Formula  Symmetry  Case  Theory  Remark  Result  experiment
rock-salt NSc  -  -  G0W0 from r2SCAN  -  calculated least direct gap by G0W0 with spin-orbit coupling 2.11 eV; calculated excess of the least direct gap over the band gap by G0W0 with spin-orbit coupling 1.02 eV  -
ordered Mg0.5Cd0.5O  Pmc21, no. 26  -  HSE06  -  static dielectric constant 7.4  -
Bi2SnTe4  R-3m, no. 166  -  vdW-DF3-opt2  -  formation energy -0.25 eV/atom  formation enthalpy = -170.5 kJ/mol (298 K, EMF)
Ba2O5Sc2  Pbam, no. 55  -  HSE06 with spin-orbit coupling where it matters, at 300 K  -  density-of-states mass of the electrons in HSE06 1.09 mₑ  -
Ba2CuRh  P63/mmc, no. 194  -  vdW-DF3-opt2  -  volume 33.9 Å³/atom  -
Li2Se3Sn  Cc, no. 9  -  r2SCAN+rVV10  -  density 4.05 g/cm³; energy above competing phases -7 meV/atom; cohesive energy 3.42 eV/atom  Li2Se3Sn (monoclinic): density = 4.078 g/cm³ (single crystal, calculated from X-ray cell)
delafossite CuFeO2  -  -  r2SCAN+U  without scattering by spins  lattice thermal conductivity along a at 300 K by the Boltzmann equation in r2SCAN+U 16.96 W/(m K); lattice thermal conductivity along b at 300 K by the Boltzmann equation in r2SCAN+U 16.96 W/(m K); lattice thermal conductivity along c at 300 K by the Boltzmann equation in r2SCAN+U 33.86 W/(m K); lattice thermal conductivity in its best direction at 300 K by the Boltzmann equation in r2SCAN+U 33.86 W/(m K); mean lattice thermal conductivity with one isotope of each element at 300 K by the Boltzmann equation in r2SCAN+U 22.94 W/(m K)  thermal conductivity = 6 W/(m K) (304 K), thermal conductivity = 8.6 W/(m K) (301 K)
As4Os  C2221, no. 20  temperature: 300  Boltzmann equation in PET-MAD, on a structure that the potential relaxed and DFT didn't  -  share of the lattice thermal conductivity that is tunnelling between modes at 300 K by the Boltzmann equation in a learned potential 0.43 %; share of the heat-carrying phonons' scattering that is by four-phonon collisions at 300 K by the Boltzmann equation in a learned potential 2.8 %; free path beyond which half of the heat is carried at 300 K by the Boltzmann equation in a learned potential 85.8 nm; lattice thermal conductivity along a at 300 K by the Boltzmann equation in a learned potential 16.19 W/(m K); lattice thermal conductivity along b at 300 K by the Boltzmann equation in a learned potential 13.69 W/(m K); lattice thermal conductivity along c at 300 K by the Boltzmann equation in a learned potential 15.18 W/(m K)  -
AlCuHg2Te4(102) slab  I-4, no. 82  -  r2SCAN+rVV10  -  surface energy 0.40 J/m2  -
OZnZr3  Imma, no. 74  -  r2SCAN  -  formation energy -1.23 eV/atom  -
LiSrAs  Pnma  -  TASK  -  calculated excess of the least direct gap over the band gap in TASK 0.00 eV  -
O7Si2V2  P-1, no. 2  -  r2SCAN  -  bulk modulus 176 GPa  -
Ga3MgPr(131) slab  Cmcm, no. 63  -  r2SCAN  -  work function 3.88 eV  -
As2MgO4  P42/mbc, no. 135  -  r2SCAN  -  density 4.04 g/cm³; energy above competing phases -29 meV/atom; cohesive energy 4.51 eV/atom  -
MnFeGa2  P4/mmm  double counting: fixed, kelvin: 600  r2SCAN+DMFT at 600 K with a fixed double counting, paramagnetic  -  paramagnet's gap by DMFT 0.0 eV; paramagnet's largest lasting local moment along one axis by DMFT 2.78 μB; largest instantaneous local moment along one axis by DMFT 3.13 μB  -
NaRh6As4  P-6m2  -  r2SCAN, for the best-conducting or the mean polarisation  above a zero of ε1 at 0.44 eV that is too damped to count  energy of the lowest plasmon for the best-conducting or the mean polarisation 19.84 eV  -